According to MACE-MPA-0 (machine-learned potential), Cu$_2$In intermetallic [I4/mmm, No. 139] has an energy relative to the Fd-3m structure of 58.47 meV/atom.

At the r2SCAN level, magnesium niobium selenide (Mg$_2$Nb$_2$Se$_7$) [C2/m, No. 12] shows a mean electron effective mass of 0.35 m_e.

At the r2SCAN level, CaPdCu$_2$ intermetallic [R3m, No. 160] shows a volume of 18.7 Å³/atom.

At the HSE06 level, Ti$_3$NbZn$_2$ intermetallic [P4/mmm, No. 123] shows a volume of 16.3 Å³/atom.

According to r2SCAN, BeMg2Zn2Te5 [R3m] (-1.2% uniaxial strain along [1-100]) has a calculated smallest direct gap of 2.149 eV.

According to r2SCAN, ordered Ga$_{1.5}$Al$_{1.5}$BSb$_4$ [R3m, No. 160] has a formation energy of 0.02 eV/atom.

According to r2SCAN, lutetium gallium indium nitride (Lu$_3$GaInN$_5$) [Imm2, No. 44] has a volume of 12.6 Å³/atom.

According to r2SCAN+SOC, Ca4AuCu [I422] (+2% biaxial strain in the (001) plane) has a calculated band gap of 0.00 eV.

At the AM05 level, calcium palladium oxide (Ca$_2$PdO$_4$) [Cmmm, No. 65] shows a volume of 14.3 Å³/atom.

According to SevenNet-l3i5 (machine-learned potential), Al2C3N6 [R-3c] has a shear modulus (Hill average) of 49.89 GPa, a Young's modulus (Hill average) of 129.6 GPa, an elastic constant C11 of 128.7 GPa, an elastic constant C12 of 53.06 GPa, an elastic constant C13 of 71.74 GPa and an elastic constant C33 of 475.7 GPa.

According to PBEsol, YPd$_2$Al$_3$ intermetallic [P6/mmm, No. 191] has a phonon-limited resistivity at 300 K of 15.8 μΩ cm.

According to AM05, ordered KNa$_{0.5}$Li$_{0.5}$Te$_{0.5}$Se$_{0.5}$ [I2$_1$2$_1$2$_1$, No. 24] (remark: doubtful: it includes the strain energy of another functional's geometry) has a formation energy of -1.03 eV/atom.

According to LDA, yttrium gallium aluminum arsenide (YGaAlAs$_3$) [C222$_1$, No. 20] has a formation energy of -0.49 eV/atom.

According to HSE06, Ca6Se3TeS2 [C2/m] has a calculated band gap of 2.82 eV.

At the PBEsol on HSE06 bands + SOC level, ordered MgSe$_{0.5}$Te$_{0.5}$ [R-3m, No. 166] shows an electron mobility at 300 K (mean over directions) of 177.9 cm²/(V s), an electron mobility at 300 K (in the basal plane) of 179.5 cm²/(V s), an electron mobility at 300 K (along c) of 174.8 cm²/(V s), an electron mobility at 300 K (in the strained plane, on average) of 179.5 cm²/(V s), an electron mobility at 300 K (normal to the strained plane) of 174.8 cm²/(V s) and a hole mobility at 300 K (mean over directions) of 61.28 cm²/(V s).

In experiments on unstrained CaO (Fm-3m), the static permittivity is 11.1 (infrared dielectric response). According to LDA, rock salt CaO [Fm-3m, No. 225] (+1.6% (111) biaxial strain, out-of-plane dimension fixed) has a static dielectric constant of 16.2.

According to PBEsol, ordered In$_{0.5}$Al$_{0.5}$P$_{0.25}$Sb$_{0.25}$As$_{0.5}$ [Pm, No. 6] has a formation energy of -0.24 eV/atom.

According to PBE0+SOC, Ca3SnF2 [Cmcm] (-0.8% biaxial strain in the (001) plane) has a calculated smallest direct gap of 2.003 eV.

According to HSE06, SnMg$_2$S$_3$O [Cm, No. 8] has a calculated band gap of 1.33 eV.

According to PET-MAD-S 1.6 (machine-learned potential), magnesium rhodium lead silicide (Mg$_4$Rh$_4$PbSi$_3$) [I4mm, No. 107] has a lowest optical phonon at the zone centre (negative if imaginary) of 74.34 cm⁻¹.

According to MS0, ZrSc2Pt3Pd3In3 [Imm2] (+2% biaxial strain in the (100) plane) has a density of states within about 0.4 eV of the Fermi level of 0.474 states/eV per atom, an energy relative to the unstrained cell of 9.232 meV/atom and a mean in-plane stress, positive in tension of 4.242 GPa.

At the HSE06 level, Rb3TeF [Pm-3m] shows a lowest optical phonon at the zone centre (negative if imaginary) of 46.99 cm⁻¹.

According to PBEsol, Ru$_2$PtNi intermetallic [P4mm, No. 99] has a resistivity times mean free path, ρλ (mean over directions) of 5.065 10⁻¹⁶ Ω m², a resistivity times mean free path, ρλ (in the basal plane) of 4.346 10⁻¹⁶ Ω m², a resistivity times mean free path, ρλ (along c) of 7.571 10⁻¹⁶ Ω m², a Poisson's ratio (Hill average) of 0.274, a longitudinal speed of sound in a polycrystal of 5.881 km/s and a transverse speed of sound in a polycrystal of 3.282 km/s.

At the rev-vdW-DF2 level, ordered Mg$_{0.2}$Cd$_{0.8}$Se$_{0.2}$Te$_{0.8}$ [R3m, No. 160] shows a formation energy of -0.58 eV/atom.